Computed values

We ran rigid-ion Morse (force field) on rock-salt CaO (space group Fm-3m) (at 6 GPa) (remark: without LO-TO splitting) and found that its highest Γ-point phonon frequency is 436 cm⁻¹. When CaO (Fm-3m) at ambient pressure is measured, the highest zone-centre phonon is 295 cm⁻¹ (infrared dielectric response).
We ran PW91 on KCuAgI3 (space group No. 25) and found that its CBM effective mass is 0.21 m_e.
When Ba2TiSnO6 (space group No. 123) (biaxially strained by +0.5% in the (001) plane) is calculated with DFT (LDA), the strain energy E_s is 0.705 meV atom⁻¹ and the average in-plane stress (σ_xx + σ_yy)/2 (tensile > 0) is 1.716 GPa.
We ran PET-OMat-S (machine-learned potential) on GePb2 (space group No. 119) (remark: without LO-TO splitting) and found that its highest Γ-point phonon frequency is 164 cm⁻¹.
When germanium difluoride (space group No. 19) is calculated with HSE06@PBE, the calculated VBM–CBM gap is 5.03 eV.
When CoPd3Ge2 (space group No. 38) is calculated with PET-OMat-S (machine-learned potential) (remark: without LO-TO splitting), the highest Γ-point phonon frequency is 223 cm⁻¹.
When ErCoCuB2 (space group No. 119) is calculated with MACE-MPA-0 (machine-learned potential) (remark: without LO-TO splitting), the highest Γ-point phonon frequency is 369 cm⁻¹.
When Ti2Hf3Nb2C7 (space group No. 44) is calculated with DFT-PBE, the electronic density of states near the Fermi level (within about 0.4 eV) is 0.242 states/eV per atom.
We ran PET-OMat-S (machine-learned potential) on NaLiPd6 (space group No. 12) (biaxially strained by +1% in the (001) plane) and found that its atomic volume is 15.6 A^3/atom.
When Hg2SSe (space group No. 160) is calculated with DFT (LDA), the wavenumber of the lowest-lying optical phonon at the Brillouin zone centre (negative if imaginary) is 17.09 cm⁻¹.
We ran GFN1-xTB (tight binding) on WSi3C4 (space group P3m1) (remark: doubtful: the average over energy may be far from the value at the Fermi level itself, and can even change the other way) and found that its electronic density of states near the Fermi level (within about 0.4 eV) is 0.278 states/eV per atom.
When NaLiSn4As4 (space group No. 10) (biaxially strained by -1.6% in the (001) plane) is calculated with SCAN, the electronic density of states near the Fermi level (within about 0.2 eV) is 0.254 states/eV per atom.